AgSbOTe (P3m1), at 4 GPa; PBE+D3(BJ); average DOS within approximately ±0.4 eV of the Fermi level: 0.414 states/eV per atom
trigonal ordered YIn₀.₅Ga₁.₅N₃ (P31m, trigonal), -3% (0001) biaxial strain; PBEsol; perpendicular strain ε⊥ along the (0001) normal: 2.522 %
rhombohedral ordered Cd₀.₅Zn₀.₅Se₀.₅Te₀.₅ (R3m, rhombohedral); revPBE+D3(BJ) (remark: without LO-TO splitting); ω_max(Γ): 213 cm-1
trigonal Na₃BrI₂ (P3̄m1, trigonal), +3% (0001) biaxial strain; PET-OMAD-S (machine-learned potential); volume per atom: 31.5 Å3/atom
rhombohedral Co₂NiCu (R3m, rhombohedral), under biaxial strain of +2.4% in the (101̄0) plane, other dimensions fixed; r²SCAN; net magnetization: 1.06 Bohr magnetons per atom
cubic LiZnP (F4̄3m, cubic), same cell size and shape as LiZnAs; LDA; computed E_gap: 1.17 eV; vs experiment: unstrained LiZnP (half-Heusler, F-43m): band gap = 2.04 eV
tetragonal ordered BTa₀.₅Nb₀.₅O₄ (I4̄m2, tetragonal); LDA; total (electronic + ionic) dielectric constant: 14.8
hexagonal NbWS₄ (P6̄m2, hexagonal), sheared by +1.12% between the [11̄00] and [112̄0] axes; PBE+D3(BJ); average nearest-neighbor distance: 2.431 Å; min. W–1NN distance: 2.416 Å; maximum first-shell bond length around tungsten: 2.425 Å
trigonal ordered CuIn₀.₅Ga₀.₅O₂ (P3̄m1, trigonal); BLYP; computed direct gap Eg,dir: 0.613 eV
CaCu5-type LaCo₅; vdW-DF2; average DOS within approximately ±0.2 eV of the Fermi level: 1.637 states/eV per atom; spin polarisation of the electronic states near the Fermi level: -81.53 %; largest atomic spin magnetic moment: 1.437 Bohr magnetons; vs experiment: ordered moment = 1.6 μB (for Co, 293 K, time-of-flight neutron powder diffraction)
monoclinic ordered RbAuI₂.₅Cl₀.₅ (Cm, monoclinic), under biaxial strain of -3% in the (100) plane, other dimensions fixed; HSE06@PBE; computed E_gap: 0.73 eV
orthorhombic ordered W₀.₅Mo₀.₅O₃ (Cmm2, orthorhombic), ε_[100] = +1%, uniaxial; MACE-MPA-0 (machine-learned potential); volume per atom: 14.7 Å3/atom
hexagonal AgCuAl₂ (P6̄m2, hexagonal), +1% (101̄0) biaxial strain; SevenNet-0 (machine-learned potential); volume per atom: 15.6 Å3/atom
hexagonal LaPd₂Si₃ (P6/mmm, hexagonal), same cell size and shape as LaPd₂Ga₃; PBE; average DOS within approximately ±0.2 eV of the Fermi level: 0.434 states/eV per atom
tetragonal SnPbGe₂ (P4̄m2, tetragonal); PBEsol (remark: doubtful); average DOS within approximately ±0.2 eV of the Fermi level: 0.139 states/eV per atom
cubic CuCr₂O₄ (Fd3̄m, cubic); PBE; volume per atom: 10.5 Å3/atom; vs experiment: CuCr2O4 (I41/amd): volume = 10.13 Å³/atom (295 K, diffraction)